First-principles data

| Crystal | Space group | System | Method | Remark | Result | expt. |
|---|---|---|---|---|---|---|
| NiZrP2 | P4/nmm | (100) surface, 7.2 Å film | SevenNet-l3i5 (machine-learned potential) | - | surface formation energy 1.24 J/m2 | - |
| SnGe5Si2 | R3m | neutral Ge vacancy (site 2 of 5), 32-atom cell, from the pure elements | DFT (LDA) | doubtful: it includes the strain energy of another functional's geometry | formation energy 2.90 eV | - |
| ordered PbSi₁.₅Ge₂.₅ | C2, #5 | - | DFT-PBEsol | - | electronic density of states near the Fermi level (within about 0.4 eV) 0.069 states/eV per atom | - |
| In₃As₂P | Cmc2₁, #36 | - | GFN1-xTB (tight binding) | - | compression modulus 58 GPa | - |
| Ge₃N₄ | I4̄3d, #220 | neutral Ge monovacancy (V_Ge), 28-atom cell, N-rich | MACE-MPA-0+D3(BJ) (machine-learned potential) | - | formation energy 7.84 eV | - |
| AuCu₂Sn₃(110) surface | C2/m, #12 | 4.1 Å film | DFT (LDA) | - | vacuum work function 4.50 eV | - |
| ordered In₀.₈Ga₀.₂As | R3m, #160 | - | MACE-MPA-0+D3(BJ) (machine-learned potential) | - | G_VRH 21.13 GPa; Hill-averaged Young's modulus 56.50 GPa; elastic stiffness coefficient c11 92.86 GPa; elastic stiffness coefficient c12 42.68 GPa; elastic stiffness coefficient c13 35.97 GPa; elastic stiffness coefficient c33 104.6 GPa | - |
| ordered Hf₀.₅Ti₀.₅O₂ | P2₁2₁2, #18 | - | DFT-PBEsol | - | ΔEf -3.28 eV/atom | HfTiO4 (orthorhombic alpha-PbO2 type, disordered, Pbcn): formation enthalpy = -2034 kJ/mol, or -3.513 eV/atom (powder, 298 K, oxide-melt solution calorimetry with tabulated oxide enthalpies) |
| Hf2Zr3S10 | - | Cl substituting for S (site 2 of 5) in a sheet, 1 in 20 | DFT-r2SCAN | - | ΔE_sub -0.19 eV | - |
| Cd₄Hg₂SeSTe₄ | C2, #5 | - | PET-MAD-S 1.6 (machine-learned potential) | - | G_VRH 12.97 GPa; Hill-averaged Young's modulus 35.26 GPa; maximum zone-centre phonon frequency ω_max of the modelled cell 235.4 1/cm; mixing enthalpy with respect to Imm2 Cd₂HgSTe₂ and Imm2 Cd₂HgSeTe₂ -0.119 meV atom⁻¹; Poisson's ratio νH in the Hill approximation 0.359; longitudinal wave speed cL in a polycrystal 3.071 km s⁻¹ | - |
| HfZrSeO5 | - | sheet | HSEsol | - | computed energy band gap 1.63 eV | - |
| InGa5N6 | P3m1 | Hg substituting for Ga (site 1 of 5), 1 in 15 | DFT-r2SCAN | - | cell parameter a 3.266 Å; cell length c 16.04 Å; average distance from the impurity site to the 4 nearest atoms 2.262 Å; lattice volume change on a per-atom basis 2.108 % | - |
| Mg₃STe₂ | P3m1, #156 | - | DFT-PBEsol | - | computed largest gap near EF 1.602 eV; computed ε(lowest unoccupied) − ε(highest occupied) 1.602 eV | - |
| α-Pt₂Si | - | - | DFT (LDA) | - | electronic density of states near the Fermi level (within about 0.2 eV) 0.249 states/eV per atom; average Fermi velocity 10.60 10⁵ m/s | - |
| MoSTe | R3m, #160 | two-dimensional structure, 1 layer | PBE+D3(BJ) | doubtful | ionization potential (IP) 4.43 eV | - |
| ordered Sn₀.₂₅Si₀.₂₅Ge₀.₅(112̄0) surface | R3m, #160 | 8.3 Å film, hydrogen-capped | DFT-PBE | - | ionization potential (IP) 4.58 eV | - |